Computed values

DFT-PBEsol predicts that TaAlO<sub>4</sub> (space group P1) has a calculated smallest direct gap of 2.936 eV.
DFT-HSE06 gives TiMo<sub>3</sub>Se<sub>4</sub>Te<sub>4</sub> (space group Pm) (remark: doubtful: it includes the strain energy of another functional's geometry) a formation energy of -0.59 eV/atom.
DFT (LDA) gives GaCd<sub>2</sub>AgS<sub>4</sub> (space group Pm) a volume of 22.4 Å³/atom. When GaCd2AgS4 (Pmn21) is measured, the volume is 23.30 Å³/atom (293 K, diffraction).
revTPSS gives GaAgZr (space group P6<sub>3</sub>/mmc) (on the lattice of ZrCuGa) a density of states within about 0.2 eV of the Fermi level of 0.731 states/eV per atom.
DFT-PBEsol predicts that TiHgCu<sub>2</sub>S<sub>4</sub> (space group I-42m) (+2.25% uniaxial strain along [100]) has an energy relative to the unstrained cell of 1.028 meV/atom and a uniaxial stress, positive in tension of 0.793 GPa.
DFT-HSE06 predicts that In<sub>7</sub>Cd (space group Fm-3m) has a formation energy of 0.01 eV/atom.
DFT-r2SCAN gives La2CrCu3P4 (space group P-4m2) (remark: doubtful) a density of states within about 0.2 eV of the Fermi level of 0.229 states/eV per atom.
AM05+U predicts that RbKZnSe (space group F-43m) has a volume of 32.6 Å³/atom.
r2SCAN+D3(BJ)-ATM gives SnIrTe<sub>4</sub> (space group P2/m) a volume of 27.3 Å³/atom.
OFR2 gives BiInAuNi<sub>3</sub> (space group P-6m2) (remark: doubtful: it includes the strain energy of another functional's geometry) a formation energy of 0.27 eV/atom.
r2SCAN+rVV10 predicts that Ni<sub>3</sub>CuPt<sub>6</sub>Ru<sub>6</sub> (space group Fmm2) has a formation energy of 0.10 eV/atom.
HSE06+D3(BJ) predicts that TiSnPtSe6 (space group R3) has a calculated smallest direct gap of 1.177 eV.
DFT-PBEsol predicts that VCu3 (space group P63/mmc) (remark: not the ground state) has a density of states within about 0.2 eV of the Fermi level of 0.876 states/eV per atom, a spin polarisation near the Fermi level of 0.23 %, a shear modulus (Hill average) of 61.30 GPa, a Young's modulus (Hill average) of 163.5 GPa, an elastic constant C11 of 242.7 GPa and an elastic constant C12 of 152.3 GPa.
PBEsol+U gives MnSrBaO<sub>4</sub> (space group I4mm) a net magnetic moment of 0.00 μB/atom.
PET-OMat-S (machine-learned potential) predicts that In<sub>3</sub>NiCo<sub>2</sub> (space group P4/mmm) has a formation energy of 0.06 eV/atom.
RS-DDH predicts that Ca<sub>3</sub>BaS<sub>4</sub> (space group P4/mmm) has a calculated band gap of 3.45 eV.
PBEsol+D3(BJ) gives C<sub>4</sub>H<sub>12</sub>I<sub>4</sub>N<sub>2</sub> (space group P-1) a hole mass (harmonic mean over directions) of 1.236 m_e.
DFT-HSE06 gives HgLiNaTe<sub>2</sub> (space group I-4m2) a mean electron effective mass of 0.11 m_e.
DFT-PBEsol gives AgH<sub>2</sub>OCl (space group Pmma) (+1% biaxial strain in the (001) plane) (remark: doubtful) a hole mass (harmonic mean over directions) of 0.959 m_e.
HSE03 gives CrLiSe<sub>2</sub> (space group R-3m) a calculated band gap of 1.15 eV.
WC predicts that Al<sub>2</sub>NbZr<sub>3</sub>C<sub>2</sub> (space group P3m1) (+1% biaxial strain in the (0001) plane) has a volume of 16.6 Å³/atom.
DFT-r2SCAN predicts that YAgSe2 (space group C2/m) (+3% biaxial strain in the (100) plane, other dimensions held) has a mean electron effective mass of 0.27 m_e.
r2SCAN+rVV10 predicts that graphite (C) (space group P6<sub>3</sub>/mmc) (+1.5% uniaxial strain along [1-100]) has a mean transverse strain of -0.042 %.
AM05 gives cubic Ba2BiTaO6 (space group Fm-3m) an energy relative to the Pmm2 structure of -92.26 meV/atom.